Task: estimate the r²SCAN result for TaNbC2 (Pmm2) (at the lattice parameters of TaNbN2).
Answer: calculated band gap 0.0 eV

Task: estimate the GGA-PBE result for Ca2H2ClBr (P4mm) (-3% isotropic strain within the (001) plane).
Answer: calculated band gap 3.9 eV

Q: What does LDA (VWN) give for Mo3Cr3Ge2 (R32)?
A: The calculated band gap is 0.0 eV.

Task: estimate the vdW-DF2 result for CaHfAu10 (P6/mmm).
Answer: calculated band gap 0.0 eV

Q: What does GW (G0W0 from PBEsol) give for InGaN2 (P3m1)?
A: The calculated band gap is 1.0 eV.
Experimentally, In0.5Ga0.5N (alloy, wurtzite, P63mc) has a band gap of 1.75 eV (film, 295 K, optical absorption).

Q: What does PBEsol+D3(BJ) give for GaAl2Sb2As (P3m1)?
A: The calculated band gap is 0.3 eV.

Task: estimate the GGA-PBE result for AuIn2Sb2 (P-3m1) (at 0.5 GPa).
Answer: calculated band gap 0.0 eV

Q: What does HSE06@PBE give for ZrSiC2 (P3m1) (P3m1 order with 25% unlike pairs)?
A: The calculated band gap is 1.4 eV.

Task: estimate the GGA-PBE result for RuNiAl2 (P4/mmm) (under biaxial strain of +2% in the (110) plane, other dimensions fixed).
Answer: calculated band gap 0.0 eV

Task: estimate the optB86b-vdW result for Ba2ZrTiO6 (Pmm2) (under 6 GPa).
Answer: calculated band gap 2.4 eV
Experimentally, Ba2ZrTiO6 (alloy, Pm-3m) at ambient pressure has a band gap of 3.3 eV (diffuse reflectance).

Q: What does GGA-PBEsol give for NaCrO2 (C2/m) (+3% biaxial strain in the (001) plane)?
A: The calculated band gap is 1.4 eV.

Task: estimate the LAK result for ZrHfCN (Cm).
Answer: calculated band gap 0.0 eV